Calculated properties

r²SCAN+SOC gives Hf2Sn (space group I4/mcm) a volume of 22.0 Å³ per atom.

When Ge (Fd-3m) at ambient pressure is measured, the volume is 22.63 Å³/atom (diffraction). PET-OMAD-S (machine-learned potential) gives Ge (germanium) (under 1 GPa pressure) a volume of 22.5 Å³ per atom.

DFT-PBEsol predicts that Co$_4$Zn (space group I4/m, #87) has a volume of 10.8 Å³ per atom.

MS0 gives Hf4CN3 (space group Pm-3m) a volume of 11.6 Å³ per atom.

PET-MAD-S 1.6 (machine-learned potential) gives ordered Zn$_{0.5}$Cd$_{0.5}$I$_2$ (space group P222$_1$, #17) a volume of 40.6 Å³ per atom.

When TiS (P63/mmc) is measured, the volume is 15.18 Å³/atom (diffraction). PET-MAD-S 1.6 (machine-learned potential) gives NiAs-type titanium monosulphide a volume of 14.9 Å³ per atom.

MACE-MPA-0 (machine-learned potential) predicts that LuAlTa$_2$O$_8$ (space group P2/m, #10) has a volume of 11.7 Å³ per atom.

vdW-DF3-opt1 gives FeGa$_2$Si (space group P6$_3$/mmc, #194) ((0001)-plane biaxial strain: -3.6%) a volume of 13.0 Å³ per atom.